Calculated properties

Q: What does HSE06 give for a two-dimensional structure of tin selenide (on the lattice of PbSe)?
A: The E$_{vac}$ − E$_{VBM}$ is 4.81 eV.

Q: What does GGA-PBEsol give for CsInSe (space group Cmcm) (remark: doubtful: it relaxed to a cell whose proportions differ from the given one's by over 8%; without LO-TO splitting)?
A: The highest-frequency Γ mode without LO–TO splitting is 128 cm-1.

Q: What does SevenNet-l3i5 (machine-learned potential) give for MnP-type nickel monosilicide (+2.4% biaxial strain in the (001) plane, other dimensions held)?
A: The strain energy E$_{s}$ is 16.67 meV/atom and the mean in-plane normal stress in the tension-positive convention is 8.509 GPa.

When Si0.75Ge0.25 (diamond-type random alloy, Fd-3m) is measured, the highest zone-centre phonon is 502 cm⁻¹ (film, 300 K, Raman scattering).
Q: What does PET-MAD-S 1.6 (machine-learned potential) give for GeSi$_{3}$ (space group R3m) (+3% biaxial strain in the (0001) plane) (remark: without LO-TO splitting)?
A: The highest-frequency Γ mode without LO–TO splitting is 478 cm-1.

Q: What does GGA-PBEsol give for Hf$_{2}$ZrTiO$_{8}$ (space group Pm) (+0.8% uniaxial strain along [010])?
A: The V/N is 11.1 Å^3/atom.

In the lab, SiSe2 (Ibam) shows a volume of 28.25 Å³/atom (diffraction).
Task: estimate the PBE+D3(BJ) result for silicon diselenide (space group P6$_{2}$22).
Answer: V/N 31.9 Å^3/atom

Task: estimate the r²SCAN result for CdMgSSe (space group Pmm2) (remark: without LO-TO splitting).
Answer: highest-frequency Γ mode without LO–TO splitting 331 cm-1

Q: What does PET-OMAD-S (machine-learned potential) give for Ag$_{9}$InGeBi (space group P3m1)?
A: The VRH shear modulus G is 18.38 GPa, the aggregate Young's modulus Y (VRH) is 51.64 GPa, the c$_{11}$ is 118.9 GPa, the c$_{12}$ is 77.03 GPa, the c$_{13}$ is 72.80 GPa and the c$_{33}$ is 128.9 GPa.